First-principles data

Crystal; Space group; System; Functional; V/N [Å³/atom]; expt.
ZrNiAuAl; P-6m2; -; r2SCAN; 16; -
VPt; P4/mmm; +1.5% biaxial strain in the (100) plane; PET-OMat-S (machine-learned potential); 15; unstrained VPt (P4/mmm): volume 14.08 Å³/atom (diffraction)